Simulation summary

Calculations on In₄N₃P (No. 156) with LDA yield a volume of 17 Å³ per atom.
With r2SCAN+SOC, we obtain for tantalum niobium nitride (TaNb₅N₃) (No. 8) a volume of 13 Å³ per atom.
Calculations on calcium copper sulfide (CaCu₂S₂) (No. 164) with HSE06 yield a volume of 17 Å³ per atom.
Calculations on titanium tantalum indium carbide (TiTaInC) (No. 187) with HSE06 yield a volume of 15 Å³ per atom.
Calculations on barium gold boride (BaAu₂B₂) (No. 139) with r²SCAN yield a volume of 20 Å³ per atom.
In the lab, unstrained AlCu (C2/m) shows a volume of 14.03 Å³/atom (diffraction). Calculations on intermetallic AlCu (No. 191) (+1.2% [11̄00] uniaxial strain) with AM05 yield a volume of 15 Å³ per atom.
Calculations on tin scandium sulfide (Sn₂Sc₂S₅) (No. 164) with rVV10 yield a volume of 23 Å³ per atom.
With PBEsol, we obtain for Sr3Ag2Zn (P2/m) a volume of 28 Å³ per atom.
Calculations on intermetallic FeNiCu₂ (No. 119) with HSE06 yield a volume of 12 Å³ per atom.
In experiments on Y2Ge2O7 (P43212), the volume is 13.01 Å³/atom (295 K, diffraction). With r²SCAN, we obtain for Y₂Ge₂O₇ (No. 11) a volume of 14 Å³ per atom.
With PET-MAD-S 1.6 (machine-learned potential), we obtain for intermetallic Mg₃Zr₂ (No. 166) (+3% equibiaxial strain in (0001)) a volume of 24 Å³ per atom.
Calculations on intermetallic ScNbMoGa (No. 99) (+1% equibiaxial strain in (110)) with r²SCAN yield a volume of 18 Å³ per atom.
With r²SCAN, we obtain for BaSeO₃ (No. 11) a volume of 17 Å³ per atom.
With rev-vdW-DF2, we obtain for hafnium niobium vanadium carbide (HfNbV₂C₄) (No. 25) a volume of 10 Å³ per atom.
Calculations on In₂Al₂NSb₃ (No. 156) with r²SCAN yield a volume of 27 Å³ per atom.
With PBEsol, we obtain for scandium nickel silicide (ScNi₂Si₂) (No. 139) a volume of 14 Å³ per atom.
Calculations on SnTeH2 (R-3m) with r2SCAN+rVV10 yield a volume of 16 Å³ per atom.
With PBEsol, we obtain for sodium silver aluminum sulfide (NaAgAl₂S₄) (No. 82) (-2% equibiaxial strain in (001)) a volume of 21 Å³ per atom.
With HSE06, we obtain for intermetallic Mg₂Rh₃In (No. 65) a volume of 15 Å³ per atom.
Calculations on GaSi₂HS (No. 156) with r2SCAN+rVV10 yield a volume of 19 Å³ per atom.
With MACE-MPA-0 (machine-learned potential), we obtain for intermetallic HfTaGa (No. 46) a volume of 18 Å³ per atom.
With PET-OMat-S (machine-learned potential), we obtain for Hf2Si3C4Ge (R3m) (at 6 GPa) a volume of 14 Å³ per atom.
With r²SCAN, we obtain for RuPdO4 (Cmmm) a volume of 11 Å³ per atom.
Calculations on Li₂TeIBr₅ (No. 8) (+1% [100] uniaxial strain) with PBEsol+D3(BJ) yield a volume of 26 Å³ per atom.
Experiment gives RhO2F6 (P-1) at ambient pressure a volume of 12.90 Å³/atom (diffraction). Calculations on RhO₂F₆ (No. 2) (4 GPa) with MACE-MPA-0+D3(BJ) (machine-learned potential) yield a volume of 12 Å³ per atom.
With PBEsol, we obtain for Ba2CdBi2 (Cmc21) a volume of 38 Å³ per atom.
With LDA, we obtain for intermetallic SrCaAu₂Al₂ (No. 164) a volume of 22 Å³ per atom.
Calculations on Sc6NiRu2Ir3 (C2/m) with PBEsol yield a volume of 16 Å³ per atom.
Calculations on CdHgZn3S5 (R3m) with HSE06 yield a volume of 22 Å³ per atom.
Calculations on Sc₆As₂PS₃ (No. 12) with PET-MAD-S 1.6 (machine-learned potential) yield a volume of 19 Å³ per atom.
Calculations on indium aluminum phosphide (InAl₂P₃) (No. 119) (4 GPa) with GFN1-xTB (tight binding) yield a volume of 22 Å³ per atom.
Calculations on cobalt rhodium arsenide (Co₃RhAs₄) (No. 6) with PET-OMat-S (machine-learned potential) yield a volume of 14 Å³ per atom.